First-principles data

Crystal	Space group	System	observed	Method	Result
KH₄ClF₄	P4/nbm, no. 125	-	-	r2SCAN+rVV10	calculated VBM–CBM gap 6.63 eV
NbTiLuO₆	Cm, no. 8	-	-	HSE06	calculated VBM–CBM gap 5.07 eV
Hg₂(HF₂)F·2H₂O	Cmmm, no. 65	-	-	r2SCAN+D4	calculated Eg (direct) 2.17 eV
TcTa	Pm3̄m, no. 221	-	volume 15.96 Å³/atom (diffraction)	PBEsol, at 300 K with vibrations	atomic volume at 300 K with phonon contributions (PBEsol) 15.75 Å³/atom
HfRb₂I₆	P2₁/c, no. 14	-	-	r2SCAN+rVV10	magnetization M 0.00 μB per atom
LuTeI	Pmmn, no. 59	-	-	HSE06+D3	magnetization M 0.00 μB per atom
CuTlGe2P4	I-4	-	-	r²SCAN	formation enthalpy -0.07 eV per atom
W₂O₅Cl₂	Cmm2, no. 35	-	-	r2SCAN with spin-orbit coupling	ΔE_valley (VBM, r2SCAN) 4 meV
L-SbOF	-	-	-	r2SCAN+rVV10	density 5.38 g/cc; cohesive energy 4.12 eV per atom
Li₂NH₂Br	Pmmn, no. 59	-	-	an optimally tuned hybrid (PBE-based)	tuned percentage of short-range HF exchange 39.1 %; mean-square spread of the Wannier orbital chosen for optimal tuning 1.18 Å²
Ti₂Cs₂O₅	C2/m, no. 12	-	-	r2SCAN+rVV10	cell volume per atom 17.6 Å³/atom
Y3ThCoC3	Imm2	-	-	PBEsol, fully quasi-harmonic	fully quasi-harmonic average linear thermal expansivity at 300 K using the PBEsol functional 6.4 ×10⁻⁶ K⁻¹
ZnCdGe₂O₆	R3̄, no. 148	-	-	DD-r2SCANH with spin-orbit coupling	calculated VBM–CBM gap 4.91 eV
CaSiB	P6̄m2, no. 187	compare: mixture	-	BEEF-vdW	E_f (BEEF-vdW) -0.355 eV per atom; formation energy uncertainty from the BEEF-vdW ensemble 0.090 eV per atom; ensemble error estimate for the energy with respect to the mixture of competing phases 41 meV/atom; proportion of ensemble members predicting it to be more stable than the competing-phase mixture 1 %
BiBr₃	C2/m, no. 12	-	-	r²SCAN	clamped-ion dielectric permittivity ε(∞) 4.56
Fe₁₂Sc₂P₇	Pm, no. 6	-	-	r²SCAN	magnetization M 0.38 μB per atom